DFT results

We ran GGA-PBE on trigonal CdZn$_{2}$O$_{3}$ (cadmium zinc oxide) [P3m1] and found that its mean atomic volume is 14 A^3/atom.
Experiment gives unstrained AlPS4 (P222) a volume of 23.99 Å³/atom (diffraction). We ran r²SCAN+D3(BJ) on orthorhombic AlPS$_{4}$ (aluminium thiophosphate) [I222] (+0.8% (001) biaxial strain) and found that its mean atomic volume is 24 A^3/atom.
When tetragonal Ti-Ta-Nb-Ru compound Ti$_{2}$TaNbRu$_{4}$ [P4/mmm] (+2% (001) biaxial strain) is calculated with PET-OMat-S (machine-learned potential), the mean atomic volume is 16 A^3/atom.
We ran PBEsol+D3(BJ) on ZnIn2SnO6 [P-6m2] and found that its mean atomic volume is 13 A^3/atom.
When trigonal MgPbAs$_{2}$ (magnesium lead arsenide) [P3m1] is calculated with GGA-PBEsol, the mean atomic volume is 29 A^3/atom.
When orthorhombic Ta-Nb-Mo compound TaNbMo$_{2}$ [Imm2] is calculated with PET-OMat-S (machine-learned potential), the mean atomic volume is 17 A^3/atom.
When orthorhombic Ti-Mn-Sn compound TiMn$_{5}$Sn$_{2}$ [Amm2] (+3% (100) biaxial strain) is calculated with PET-OMat-S (machine-learned potential), the mean atomic volume is 15 A^3/atom.
Experiment gives MgPbF6 (R-3) a volume of 13.88 Å³/atom (diffraction). We ran PBE+D3(BJ) on tetragonal MgPbF$_{6}$ (magnesium lead fluoride) [P4/mmm] and found that its mean atomic volume is 18 A^3/atom.
Experimentally, unstrained Ti (P63/mmc) has a volume of 17.64 Å³/atom (diffraction). When alpha-titanium [P6$_{3}$/mmc] (+1.6% (0001) biaxial strain) is calculated with GFN1-xTB (tight binding), the mean atomic volume is 19 A^3/atom.
We ran PET-OMat-S (machine-learned potential) on orthorhombic Co-Ir-Al compound Co$_{2}$IrAl [Immm] and found that its mean atomic volume is 13 A^3/atom.
When rhombohedral Ge$_{2}$BiSbSe$_{5}$ [R3m] is calculated with rev-vdW-DF2, the mean atomic volume is 26 A^3/atom.
When tetragonal NiPt$_{6}$Ge (nickel platinum germanide) [P4/mmm] is calculated with GGA-PBEsol, the mean atomic volume is 14 A^3/atom.
We ran SevenNet-0 (machine-learned potential) on orthorhombic HfCrTiN$_{3}$ (hafnium chromium titanium nitride) [Imm2] and found that its mean atomic volume is 10 A^3/atom.
We ran GGA-PBE on trigonal Li$_{2}$Sr$_{2}$Mg$_{2}$O$_{5}$ (lithium strontium magnesium oxide) [P$\bar{3}$m1] and found that its mean atomic volume is 12 A^3/atom.
We ran GGA-PBE on TiReGe [P-62m] (+2% uniaxial strain along [11-20]) and found that its mean atomic volume is 15 A^3/atom.
When Al2AsP [P3m1] (P3m1 order with 33% unlike pairs) is calculated with PET-OMat-S (machine-learned potential), the mean atomic volume is 22 A^3/atom.
When tetragonal LuNbO$_{4}$ (lutetium orthoniobate) [P$\bar{4}$m2] is calculated with GGA-PBEsol, the mean atomic volume is 11 A^3/atom.
When tetragonal Ba$_{2}$S$_{3}$ (barium sulfide) [I4$_{1}$md] is calculated with WC, the mean atomic volume is 28 A^3/atom.
When Co2CuAl2 [R-3m] (-2.4% biaxial strain in the (0001) plane) is calculated with GGA-PBE, the mean atomic volume is 12 A^3/atom.
We ran LDA on tetragonal Sc-Zr-Ru-Ni compound ScZrRu$_{3}$Ni$_{3}$ [P$\bar{4}$m2] and found that its mean atomic volume is 13 A^3/atom.
When monoclinic SnGe$_{2}$Se$_{3}$ [C2/m] (+1.5% (010) biaxial strain) is calculated with LDA, the mean atomic volume is 23 A^3/atom.
When SiGe3 [P-6m2] (+1% uniaxial strain along [1-100]) is calculated with GFN1-xTB (tight binding), the mean atomic volume is 24 A^3/atom.
We ran CHGNet 0.3.0 (machine-learned potential) on tetragonal CrO (chromous oxide) [P4$_{2}$/mmc] (+0.8% (001) biaxial strain) and found that its mean atomic volume is 13 A^3/atom.
When monoclinic Li$_{2}$InGaO$_{4}$ (lithium indium gallium oxide) [C2/m] is calculated with GGA-PBEsol, the mean atomic volume is 10 A^3/atom.